DFT results

CoLa$_{2}$NiO$_{6}$ (R-3, no. 148)
functional: r2SCAN+U
net magnetization: 0.30 μB per atom

O3-NaTiO2 (R-3m)
functional: r2SCAN, from the Fermi surface
average plasma frequency ω$_{p}$: 2.34 eV

Li$_{2}$PtSe$_{2}$ (Cmc2$_{1}$, no. 36)
functional: r2SCAN+rVV10
density ρ: 6.50 g cm⁻³
signed distance to the hull of all other phases (positive above): 78 meV per atom
cohesive energy per atom: 3.88 eV atom⁻¹

AcAgO$_{2}$ (R-3m, no. 166)
functional: r2SCAN, of the electrons alone, at long wavelengths
double refraction: 0.047
refractive index: 2.056

ScZr2Ga (P4/mmm)
functional: PET-OMAD, quasi-harmonic to first order (on a structure that the potential relaxed and DFT didn't)
direction-averaged linear CTE at 300 K (MLIP): 16.9 ppm/K
average Grüneisen parameter at 300 K from a machine-learning potential: 2.30
MLIP-predicted coefficient of thermal expansion α$_{a}$ at 300 K: 13.0 ppm/K
α$_{b}$ (300 K, MLIP): 13.0 ppm/K
thermal expansion coefficient along the c axis at 300 K from a machine-learned potential: 24.5 ppm/K

As$_{4}$FeGa$_{3}$ (P-4m2, no. 115)
functional: HSE06
calculated E$_{g}$^dir: 1.50 eV

Li$_{2}$MgPb (Fm-3m, no. 225)
functional: r2SCAN
density ρ: 5.26 g cm⁻³
signed distance to the hull of all other phases (positive above): 34 meV per atom
cohesive energy per atom: 2.23 eV atom⁻¹
electronic density of states at the Fermi level N(E$_{F}$): 0.22 per eV per atom

Li3B7O12 (P-1)
functional: HSE06
calculated E$_{g}$^dir: 7.50 eV

Br$_{6}$PoRb$_{2}$ (I4/m, no. 87)
functional: r2SCAN+rVV10
Fröhlich α$_{e}$: 2.94
large electron polaron binding energy: 46.1 meV
Fröhlich polaron coupling constant α$_{h}$ of valence-band holes: 5.16
E$_{b}$ of the large hole polaron: 85.3 meV
average energy of the polar LO modes: 15 meV
ε$_{static}$ (polaron model input): 7.3

Pd5InAs (P4/mmm)
functional: r2SCAN
minimum over directions of the r2SCAN phonon-limited resistivity ρ at 300 K: 9.78 μΩ·cm
r2SCAN electrical resistivity anisotropy ratio (max/min): 1.56
phonon-limited resistivity at 77 K from the Ziman formula (r2SCAN): 2.35 μΩ·cm
r2SCAN relative temperature coefficient of the electron-phonon resistivity, d(ln ρ)/dT, at 300 K: 0.352 % per K
Drude relaxation time at 300 K (r2SCAN): 35.5 fs
intraband plasma energy at the r2SCAN level: 3.27 eV

AuCl$_{4}$LiZn (P2, no. 3)
functional: r2SCAN+rVV10
volume: 23.9 Å³/atom

Cs$_{2}$GeSe$_{4}$ (C2/m, no. 12)
functional: r2SCAN
high-frequency dielectric constant: 4.26

wurtzite indium antimonide
functional: HSE06+D3
remark: without LO-TO splitting
highest Γ-point phonon frequency: 189 cm^-1
expt.: InSb (zinc blende, F-43m): highest zone-centre phonon 180 cm⁻¹ (Raman spectroscopy)

O$_{6}$RbTeV (Ima2, no. 46)
functional: r2SCAN, of the electrons alone
double refraction: 0.098
refractive index: 2.104

Pd2Cu3Hg4In (P4/mmm)
functional: r2SCAN
formation energy from the elements: -0.05 eV atom⁻¹

α-quartz germanium dioxide (P3$_{1}$21, no. 152)
functional: evGW0
calculated electronic band gap: 7.10 eV
expt.: band gap 6.6 eV (hexagonal, quartz type)